First-principles data

formula	space group	case	observed	theory	result
(112̄0)-oriented BaLu₂Zr surface	#187	film thickness 6.9 Å	-	PBEsol	theoretical energy band gap 0.00 eV
hcp cobalt	-	-	ordered moment = 1.71 μB (powder, for Co)	WC	D(E) averaged from about 0.4 eV below to about 0.4 eV above E_F 1.001 states/eV per atom; near-E_F spin polarization -42.13 %; max. atomic spin moment m_s 1.605 μB
RbGeCl₃ (rubidium germanium chloride)	#11	(1 0 0) facet, film thickness 10.9 Å	-	SCAN	electron affinity 2.03 eV
InBAsP	Pmn21	(100) surface, 7.4 Å film	-	PBE+D3(BJ)	IP 5.17 eV